PBEsol predicts that the point defect Cu_Co in L12 Co3Ta (1 in 24) has an a-axis length of 3.594 Å, a ⟨d⟩ from the doped site to its 12 NNs of 2.560 Å and a change in cell volume per atom of 0.433 %.
r2SCAN predicts that the point defect As_N (site 2 of 2) in Sc3MgN (P1) (1 in 6) has an a-axis length of 3.286 Å, a lattice parameter b of 5.727 Å, a lattice parameter c of 10.78 Å, a ⟨d⟩ from the doped site to its 6 NNs of 2.506 Å and a change in cell volume per atom of 5.009 %.
r2SCAN predicts that the point defect Mg_Rh (12-fold site) in Al5Rh2 (P63/mmc) (1 in 8) has an a-axis length of 7.930 Å, a lattice parameter c of 7.901 Å, a ⟨d⟩ from the doped site to its 12 NNs of 2.766 Å and a change in cell volume per atom of 2.043 %.
r2SCAN predicts that AlNb2TiC3 (R3m) has an a-axis length of 3.132 Å and a lattice parameter c of 29.40 Å.
HSE06 gives the point defect Rb_Cs in PbMgKCs (P21/m) (12.5% Rb) an a-axis length of 7.190 Å, a lattice parameter b of 6.700 Å, a lattice parameter c of 7.689 Å, a ⟨d⟩ from the doped site to its 15 NNs of 4.287 Å and a change in cell volume per atom of -0.483 %.
PBEsol predicts that TeSe (P212121) (remark: doubtful: this method may have relaxed the cell to another structure than the given one) has an a-axis length of 6.303 Å, a lattice parameter b of 6.568 Å, a lattice parameter c of 11.01 Å, a density ρ of 6.019 g/cc and an average nearest-neighbor distance ⟨dNN⟩ of 2.651 Å.
r2SCAN gives the point defect Mg_Mn in tetragonal manganese mononitride (1 in 16) an a-axis length of 2.971 Å, a lattice parameter c of 4.164 Å, a ⟨d⟩ from the doped site to its 6 NNs of 2.160 Å and a change in cell volume per atom of -0.101 %.
r2SCAN gives the point defect Zn_Al in AlVSc2O6 (R3) (1 in 4) an a-axis length of 5.144 Å, a lattice parameter c of 13.68 Å, a ⟨d⟩ from the doped site to its 6 NNs of 2.105 Å and a change in cell volume per atom of 1.260 %.
r2SCAN predicts that the point defect Hf_Ta (site 2 of 2) in Ta2LuLaO8 (P2) (1 in 4) has an a-axis length of 5.198 Å, a lattice parameter b of 5.600 Å, a lattice parameter c of 5.391 Å, a ⟨d⟩ from the doped site to its 6 NNs of 2.078 Å and a change in cell volume per atom of 0.407 %.
r2SCAN predicts that Ba4ZnAl (P4/mmm) has an a-axis length of 4.180 Å and a lattice parameter c of 15.44 Å.
PBEsol predicts that Co substituting for Pd in BaPdAgSn2 (Cmme) (1 in 6) has an a-axis length of 6.693 Å, a lattice parameter b of 6.706 Å, a lattice parameter c of 10.85 Å, a ⟨d⟩ from the doped site to its 5 NNs of 2.553 Å and a change in cell volume per atom of -1.080 %.
r2SCAN predicts that the point defect Ga_In in InAg2Mg8 (Imm2) (1 in 4) has an a-axis length of 4.688 Å, a lattice parameter b of 14.07 Å, a lattice parameter c of 6.971 Å, a ⟨d⟩ from the doped site to its 9 NNs of 2.864 Å and a change in cell volume per atom of -0.885 %.
r2SCAN predicts that the point defect Ga_Al (13-fold site) in Al4CuCo3 (P4/mmm) (1 in 16) has an a-axis length of 2.822 Å, a lattice parameter c of 11.71 Å, a ⟨d⟩ from the doped site to its 13 NNs of 2.631 Å and a change in cell volume per atom of 0.107 %.
PBEsol gives GdOs2 (P63/mmc) an a-axis length of 5.257 Å, a lattice parameter c of 8.866 Å, a density ρ of 16.83 g/cc, an average nearest-neighbor distance ⟨dNN⟩ of 2.765 Å and a closest atom–atom distance of 2.569 Å. As measured, GdOs2 (P63/mmc) has a = 5.319, c = 8.838 Å.
r2SCAN predicts that P substituting for S (site 2 of 3) in Cd3Zn2S5 (C2) (20% P) has an a-axis length of 12.56 Å, a lattice parameter b of 5.711 Å, a lattice parameter c of 8.864 Å, a ⟨d⟩ from the doped site to its 4 NNs of 2.414 Å and a change in cell volume per atom of 0.210 %.
r2SCAN+rVV10 predicts that P substituting for Se (next to 3 Sb) in Ge2Sb4Se3Te5 (Cm) (1 in 9) has an a-axis length of 7.143 Å, a lattice parameter b of 4.143 Å, a lattice parameter c of 27.23 Å, a ⟨d⟩ from the doped site to its 3 NNs of 2.646 Å and a change in cell volume per atom of -1.561 %.
r2SCAN gives a vanadium-on-Ga substitution in GaTi2C MAX phase (1 in 8) an a-axis length of 3.057 Å, a lattice parameter c of 13.44 Å, a ⟨d⟩ from the doped site to its 12 NNs of 2.949 Å and a change in cell volume per atom of -0.108 %.
r2SCAN predicts that the point defect Sn_Pd in B2 PdMn (1 in 16) (remark: not the ground state) has an a-axis length of 3.127 Å, a ⟨d⟩ from the doped site to its 8 NNs of 2.785 Å and a change in cell volume per atom of 1.504 %.
PBEsol gives the point defect N_O (site 3 of 3) in Gd2Ge2O7 (gadolinium pyrogermanate) (C2/m) (1 in 21) an a-axis length of 7.095 Å, a lattice parameter b of 9.212 Å, a lattice parameter c of 4.949 Å, a mean separation between the doped site and its nearest neighbour (NN) of 1.814 Å and a change in cell volume per atom of -0.123 %.
r2SCAN predicts that Ga2Co2Sr (I4/mmm) has an a-axis length of 4.170 Å and a lattice parameter c of 10.29 Å.
r2SCAN predicts that AlMn2 (Fmmm) has an a-axis length of 3.924 Å, a lattice parameter b of 3.925 Å, a lattice parameter c of 8.798 Å, a density ρ of 6.709 g/cc, an average nearest-neighbor distance ⟨dNN⟩ of 2.396 Å and a Mn–neighbour distance averaged over the 8 closest atoms of 2.424 Å.
r2SCAN predicts that the point defect Sn_As in BiAsSe (Pnma) (1 in 8) has an a-axis length of 8.168 Å, a lattice parameter b of 3.919 Å, a lattice parameter c of 10.37 Å, a ⟨d⟩ from the doped site to its 3 NNs of 2.822 Å and a change in cell volume per atom of 0.535 %.
r2SCAN gives Ni2MnSc3 (P4/mmm) an a-axis length of 3.202 Å, a lattice parameter c of 9.770 Å, a density ρ of 5.093 g/cc, an average nearest-neighbor distance ⟨dNN⟩ of 2.763 Å and a closest atom–atom distance of 2.731 Å.
r2SCAN gives the point defect Mn_Fe in Al3FeSi2 (Pbcn) (1 in 4) an a-axis length of 6.049 Å, a lattice parameter b of 6.057 Å, a lattice parameter c of 9.367 Å, a ⟨d⟩ from the doped site to its 10 NNs of 2.462 Å and a change in cell volume per atom of 0.568 %.
PBEsol gives Al3Fe2 (I4/mmm) an a-axis length of 2.914 Å, a lattice parameter c of 14.24 Å, a density ρ of 5.292 g/cc, an average nearest-neighbor distance ⟨dNN⟩ of 2.427 Å and a closest atom–atom distance of 2.407 Å.
r2SCAN gives ordered Mg0.5Cd0.5Te (R3m) an a-axis length of 4.608 Å and a lattice parameter c of 45.05 Å.
r2SCAN+D3(BJ) gives PtSn2S6 (C2/m) an a-axis length of 13.12 Å, a lattice parameter b of 3.623 Å, a lattice parameter c of 8.419 Å, a density ρ of 5.338 g/cc, an average nearest-neighbor distance ⟨dNN⟩ of 2.463 Å and an interaxial angle β in the conventional cell of 103.7 degrees.
r2SCAN predicts that the point defect W_Cr in Ga4Cr (R-3m) (1 in 5) has an a-axis length of 7.992 Å, a lattice parameter c of 4.895 Å, a ⟨d⟩ from the doped site to its 8 NNs of 2.513 Å and a change in cell volume per atom of 2.791 %.
r2SCAN+D3(BJ) predicts that Hf2Zr2S3Se5 (P1) has an a-axis length of 3.722 Å, a lattice parameter b of 6.451 Å and a lattice parameter c of 12.71 Å.
r2SCAN predicts that NbTi2Mg (P4/mmm) has an a-axis length of 3.312 Å, a lattice parameter c of 6.779 Å, a density ρ of 4.755 g/cc, an average nearest-neighbor distance ⟨dNN⟩ of 2.833 Å and a closest atom–atom distance of 2.769 Å.
r2SCAN gives the point defect Cd_Ag in Al4GaAg2 (R-3m) (1 in 8) an a-axis length of 2.932 Å, a lattice parameter c of 46.80 Å, a ⟨d⟩ from the doped site to its 12 NNs of 2.902 Å and a change in cell volume per atom of 0.998 %.
HSE06+D3 gives gamma-InSe (R3m) an a-axis length of 4.028 Å, a lattice parameter c of 25.70 Å, a density ρ of 5.346 g/cc, an average nearest-neighbor distance ⟨dNN⟩ of 2.640 Å and a mean interlayer d-spacing of 8.567 Å. In the lab, it shows a = 4, c = 24.946 Å (γ-3R, single crystal) and a density of 5.59 g/cm³ (rhombohedral).